## monoclinic NaLi₂TaO₄ (C2/m, no. 12)
r2SCAN results
density ρ: 5.68 g/cm³
formation energy with respect to competing phases: 33 meV/atom
atomization energy per atom: 5.56 eV atom⁻¹

## tetragonal molybdenum mononitride (I4₁md, no. 109), NSP calculation
r2SCAN results
calculated band gap: 0.00 eV
observed: MoN (phase not stated): band gap 0 eV (a metal, no gap)

## CdNiF6 (P312), temperature: 300
Boltzmann equation in r2SCAN+U results
orientationally averaged κ_lat at 300 K from r2SCAN: 2.47 W/(m K)

## monoclinic Li₂In₃ (C2/m, no. 12)
r2SCAN results
magnetic moment: 0.00 μB/atom

## orthorhombic CsTl(NO₃)₂ (Pmm2, no. 25)
HSE06 results
calculated band gap: 4.84 eV

## MnP-type NiSi (Pnma)
r2SCAN results
electrical resistivity at 300 K: 9.3 micro-ohm cm
observed: resistivity 14 μΩ cm

## rhombohedral K₂LiAlH₃F₃ (R3̄m, no. 166)
HSE06 results
calculated minimum direct band gap: 4.93 eV

## orthorhombic CaMg₂Ag (Cmcm, no. 63), wavelength: 350, thickness: 10
PBEsol, for the best-conducting or the mean polarisation results
lowest plasmon resonance energy (max-conductivity or avg. polarization): 8.73 eV

## BaTaO2N (Cc)
r2SCAN results
atomic volume: 14.0 Å³/atom

## rock-salt ytterbium(II) selenide
r2SCAN+rVV10 results
atomic volume: 24.2 Å³/atom
observed: volume 26.09 Å³/atom (diffraction)

## monoclinic IrSbP (P2₁/c, no. 14)
r2SCAN results
ΔH_f: -0.64 eV atom⁻¹

## BaPd2InSn (P4/nmm)
r2SCAN, from the optical spectrum results
plasma frequency of the conduction electrons: 4.35 eV

## LuY(BO3)2 (P2/c)
r2SCAN results
atomic volume: 11.6 Å³/atom

## monoclinic zirconium titanate (P2/c, no. 13)
r2SCAN results
atomic volume: 10.6 Å³/atom

## monoclinic Li₄Zn₃O₅ (C2, no. 5)
r2SCAN results
ΔH_f: -1.79 eV atom⁻¹

## TiNbB2F2 (P3m1)
r2SCAN+rVV10 results
atomic volume: 10.6 Å³/atom